DFT results

compound	space group	case	experimental value	theory	remark	result
Mn2FeCo	P4/mmm	-	-	SevenNet-0 (machine-learned potential)	-	Voigt–Reuss–Hill shear modulus 57.83 GPa; polycrystalline Young's modulus (Hill) 143.9 GPa; elastic stiffness coefficient c11 102.6 GPa; elastic stiffness coefficient c12 79.26 GPa; elastic stiffness coefficient c13 94.10 GPa; elastic stiffness coefficient c33 133.6 GPa
HfNbN2	P4/mmm	-	-	PET-MAD-S 1.6 (machine-learned potential)	-	Voigt–Reuss–Hill shear modulus 85.95 GPa; polycrystalline Young's modulus (Hill) 230.4 GPa; elastic stiffness coefficient c11 381.7 GPa; elastic stiffness coefficient c12 252.5 GPa; elastic stiffness coefficient c13 93.41 GPa; elastic stiffness coefficient c33 527.5 GPa
Ga3P2Sb	I-4m2	on the lattice of Ga3As2Sb	-	PET-OMat-S (machine-learned potential)	-	Voigt–Reuss–Hill shear modulus 34.48 GPa; polycrystalline Young's modulus (Hill) 80.63 GPa; elastic stiffness coefficient c11 89.88 GPa; elastic stiffness coefficient c12 8.50 GPa; elastic stiffness coefficient c13 24.15 GPa; elastic stiffness coefficient c33 72.19 GPa
NaBiSSe	R3m	-	-	PET-OMAD-S+D3(BJ) (machine-learned potential)	-	Voigt–Reuss–Hill shear modulus 25.85 GPa; polycrystalline Young's modulus (Hill) 64.20 GPa; elastic stiffness coefficient c11 84.45 GPa; elastic stiffness coefficient c12 24.03 GPa; elastic stiffness coefficient c13 27.24 GPa; elastic stiffness coefficient c33 53.88 GPa
Mg3Hg3As2P	P-6	-	-	PET-OMat-S (machine-learned potential)	-	Voigt–Reuss–Hill shear modulus 8.62 GPa; polycrystalline Young's modulus (Hill) 24.47 GPa; elastic stiffness coefficient c11 70.37 GPa; elastic stiffness coefficient c12 53.24 GPa; elastic stiffness coefficient c13 35.82 GPa; elastic stiffness coefficient c33 69.18 GPa
Sc2AlN3	R3	-	-	SevenNet-l3i5 (machine-learned potential)	-	Voigt–Reuss–Hill shear modulus 60.89 GPa; polycrystalline Young's modulus (Hill) 161.4 GPa; elastic stiffness coefficient c11 247.3 GPa; elastic stiffness coefficient c12 163.0 GPa; elastic stiffness coefficient c13 119.5 GPa; elastic stiffness coefficient c33 159.3 GPa
Li3AsO4	I4/mmm	-	-	SevenNet-0 (machine-learned potential)	-	Voigt–Reuss–Hill shear modulus 73.94 GPa; polycrystalline Young's modulus (Hill) 174.0 GPa; elastic stiffness coefficient c11 216.9 GPa; elastic stiffness coefficient c12 53.33 GPa; elastic stiffness coefficient c13 55.34 GPa; elastic stiffness coefficient c33 99.60 GPa
BaTiTe2H2	Pmm2	-	-	PET-OMat-S (machine-learned potential)	-	Voigt–Reuss–Hill shear modulus 31.86 GPa; polycrystalline Young's modulus (Hill) 79.82 GPa
ordered Hf0.4Zr0.4Ti0.2N	Immm	-	-	PET-OMat-S (machine-learned potential)	-	Voigt–Reuss–Hill shear modulus 134.2 GPa; polycrystalline Young's modulus (Hill) 339.8 GPa; Poisson's ratio (Hill) 0.266; longitudinal wave velocity of the polycrystalline aggregate 6.666 km s⁻¹; polycrystalline shear wave velocity 3.762 km s⁻¹; θ_D from the mean sound velocity 551.7 K
ordered In0.4Al0.6P0.8As0.2	R3m	-	-	PET-MAD-S 1.6 (machine-learned potential)	-	Voigt–Reuss–Hill shear modulus 37.37 GPa; polycrystalline Young's modulus (Hill) 95.28 GPa; elastic stiffness coefficient c11 127.3 GPa; elastic stiffness coefficient c12 46.12 GPa; elastic stiffness coefficient c13 36.74 GPa; elastic stiffness coefficient c33 141.0 GPa
ordered In0.125Ga0.25Al0.625N	P-42m	-	-	PET-OMat-S (machine-learned potential)	-	Voigt–Reuss–Hill shear modulus 108.8 GPa; polycrystalline Young's modulus (Hill) 270.4 GPa; elastic stiffness coefficient c11 268.7 GPa; elastic stiffness coefficient c12 127.3 GPa; elastic stiffness coefficient c13 131.8 GPa; elastic stiffness coefficient c33 257.0 GPa
Li2MnV3O8	R3m	-	-	SevenNet-0 (machine-learned potential)	-	Voigt–Reuss–Hill shear modulus 24.65 GPa; polycrystalline Young's modulus (Hill) 68.59 GPa; elastic stiffness coefficient c11 172.9 GPa; elastic stiffness coefficient c12 110.5 GPa; elastic stiffness coefficient c13 68.16 GPa; elastic stiffness coefficient c33 133.6 GPa
ordered AuCl0.5I0.5	Amm2	-	-	PBE+D3(BJ)	-	Voigt–Reuss–Hill shear modulus 8.81 GPa; polycrystalline Young's modulus (Hill) 23.58 GPa; Poisson's ratio (Hill) 0.338; longitudinal wave velocity of the polycrystalline aggregate 2.040 km s⁻¹; polycrystalline shear wave velocity 1.010 km s⁻¹; θ_D from the mean sound velocity 112.9 K
ScSe	Fm-3m	on the lattice of ScS	-	PET-OMat-S (machine-learned potential)	-	Voigt–Reuss–Hill shear modulus 43.11 GPa; polycrystalline Young's modulus (Hill) 117.7 GPa; elastic stiffness coefficient c11 338.0 GPa; elastic stiffness coefficient c12 48.26 GPa; elastic stiffness coefficient c44 13.01 GPa
ordered NbAs0.5P0.5	Cc	-	-	MACE-MPA-0 (machine-learned potential)	-	Voigt–Reuss–Hill shear modulus 102.3 GPa; polycrystalline Young's modulus (Hill) 261.5 GPa; Poisson's ratio (Hill) 0.279; longitudinal wave velocity of the polycrystalline aggregate 6.729 km s⁻¹; polycrystalline shear wave velocity 3.728 km s⁻¹; θ_D from the mean sound velocity 486.1 K
Fe6PtNi	P4/mmm	-	-	EAM (force field)	doubtful: it relaxed to a cell whose proportions differ from the given one's by over 8%	Voigt–Reuss–Hill shear modulus 79.43 GPa; polycrystalline Young's modulus (Hill) 209.5 GPa; elastic stiffness coefficient c11 338.2 GPa; elastic stiffness coefficient c12 84.24 GPa; elastic stiffness coefficient c13 164.7 GPa; elastic stiffness coefficient c33 234.6 GPa
ordered AlP0.5As0.5	R3m	-	-	PET-OMat-S (machine-learned potential)	-	Voigt–Reuss–Hill shear modulus 42.63 GPa; polycrystalline Young's modulus (Hill) 107.2 GPa; elastic stiffness coefficient c11 138.2 GPa; elastic stiffness coefficient c12 45.38 GPa; elastic stiffness coefficient c13 37.18 GPa; elastic stiffness coefficient c33 147.5 GPa
beta-Si3N4	P63/m	-	shear modulus 122 GPa (β), Young's modulus 300 GPa (β, ceramic), C11 433 GPa (single crystal, Brillouin scattering), C12 195 GPa (β, single crystal), C13 127 GPa (single crystal, Brillouin scattering)	PBE	-	Voigt–Reuss–Hill shear modulus 120.6 GPa; polycrystalline Young's modulus (Hill) 308.8 GPa; elastic stiffness coefficient c11 404.0 GPa; elastic stiffness coefficient c12 181.7 GPa; elastic stiffness coefficient c13 104.7 GPa
hexagonal-diamond Ge	P63/mmc	-	Ge (Fd-3m): shear modulus 54.8 GPa, Young's modulus 130.3 GPa (298 K, quasi-isotropic)	Tersoff (force field)	-	Voigt–Reuss–Hill shear modulus 58.08 GPa; polycrystalline Young's modulus (Hill) 138.8 GPa; elastic stiffness coefficient c11 156.7 GPa; elastic stiffness coefficient c12 39.43 GPa; elastic stiffness coefficient c13 31.26 GPa; elastic stiffness coefficient c33 164.9 GPa
Zr2InB	P6_3/mmc	-	-	MACE-MPA-0 (machine-learned potential)	-	Voigt–Reuss–Hill shear modulus 44.64 GPa; polycrystalline Young's modulus (Hill) 116.0 GPa; elastic stiffness coefficient c11 137.9 GPa; elastic stiffness coefficient c12 67.01 GPa; elastic stiffness coefficient c13 70.38 GPa; elastic stiffness coefficient c33 181.6 GPa
ordered Cd0.5Zn0.5In2O4	F-43m	-	-	PBEsol	-	Voigt–Reuss–Hill shear modulus 50.53 GPa; polycrystalline Young's modulus (Hill) 135.8 GPa; elastic stiffness coefficient c11 193.9 GPa; elastic stiffness coefficient c12 120.0 GPa; elastic stiffness coefficient c44 62.28 GPa
Al2AsBi	P-4m2	-	-	PBE	-	Voigt–Reuss–Hill shear modulus 26.68 GPa; polycrystalline Young's modulus (Hill) 67.37 GPa; elastic stiffness coefficient c11 87.01 GPa; elastic stiffness coefficient c12 23.82 GPa; elastic stiffness coefficient c13 32.86 GPa; elastic stiffness coefficient c33 72.77 GPa
Mn6SSe4Te	P3m1	-	-	PET-OMat-S (machine-learned potential)	-	Voigt–Reuss–Hill shear modulus 11.75 GPa; polycrystalline Young's modulus (Hill) 32.37 GPa; elastic stiffness coefficient c11 65.40 GPa; elastic stiffness coefficient c12 32.32 GPa; elastic stiffness coefficient c13 31.39 GPa; elastic stiffness coefficient c33 74.75 GPa
1T-HfSe2	P-3m1	-	-	PBE+D3(BJ)	-	Voigt–Reuss–Hill shear modulus 27.16 GPa; polycrystalline Young's modulus (Hill) 65.39 GPa; elastic stiffness coefficient c11 120.6 GPa; elastic stiffness coefficient c12 23.60 GPa; elastic stiffness coefficient c13 8.96 GPa